Simulation summary

HSEsol gives KAg$_3$Te$_2$ (space group C2/m) a V/N of 27.2 Å^3/atom. Experiment gives it a volume of 27.66 Å³/atom (diffraction). r2SCAN meta-GGA gives Na2BaVS4 (space group P-421c) a V/N of 23.6 Å^3/atom.